Simulation summary

Compound & Space group & System & Theory & Remark & Magnetic moment per atom [μB per atom] & lab value \\
\hline
B2 CoFe & - & - & r2SCAN & - & 2.38 & saturation moment per atom 2.35 μB (CuZn type, 0 K, ordered state) \\
RuCo4Ni2 & Cm & -0.8% biaxial strain in the (010) plane & LDA & - & 0.87 & - \\
PbLaFe$_2$O$_6$ & R32, #155 & - & PBEsol & - & 0.64 & - \\
CoPt$_2$Ni & P3m1, #156 & - & r2SCAN & - & 0.85 & - \\
Ba$_2$MnTcO$_6$ & I4/mmm, #139 & - & r2SCAN & - & 0.00 & - \\
MnFePtNi & Pmmm & - & r2SCAN+rVV10 & - & 2.03 & - \\
Cu2ZnSnO4 & P-3m1 & +2.25% biaxial strain in the (0001) plane & PBEsol & doubtful & 0.07 & - \\
FeNiGe & P6$_3$/mmc, #194 & - & PBE & not the ground state & 0.71 & - \\
CoPd & Pm$\bar{3}$m, #221 & - & r2SCAN & - & 1.20 & CoPd (alloy, Fm-3m): saturation moment per atom 1.165 μB (magnetic induction) \\
MoVS3Se & P3m1 & -0.75% uniaxial strain along [1-100] & PBE+D3(BJ) & - & 0.14 & - \\
Fe$_3$CoB$_2$ & Fmm2, #42 & - & r2SCAN & - & 1.31 & - \\
VNbMo2O10 & P4mm & +2.4% shear strain between [001] and [100] & PBE & - & 0.01 & - \\
V2O3 & Pnma & on the lattice of Ti2O3 & PBE & - & 0.69 & - \\
V$_2$IrNiSi$_2$ & R3m, #160 & - & SCAN & - & 0.17 & - \\
MnBi2S2Te2 & - & sheet & LDA (VWN) & - & 0.71 & - \\
Sr$_2$ZrRuO$_6$ & I4/m, #87 & under biaxial strain of -2.4% in the (100) plane & MS2 & - & 0.20 & - \\
WCo$_2$Al & Fm$\bar{3}$m, #225 & alternating spin-up and spin-down (110) planes & PBEsol & - & 0.00 & - \\
MnFe$_2$Pd$_3$ & P4/mmm, #123 & - & WC & - & 1.83 & - \\
MnPd & Pm-3m & - & LDA & not the ground state & 2.16 & - \\
Sr$_2$ScReO$_6$ & Fm$\bar{3}$m, #225 & - & PW91 & doubtful & 0.08 & - \\
Mn$_6$SbFeO$_{12}$ & Cm, #8 & - & PBE+U & - & 1.45 & - \\
CrTiCN & R3m, #160 & - & revPBE & - & 0.55 & - \\
FePt$_2$Ni$_9$ & P4/mmm, #123 & - & PBEsol & - & 0.81 & - \\
WTi$_2$VO$_8$ & Cmm2, #35 & - & PBEsol & - & 0.20 & - \\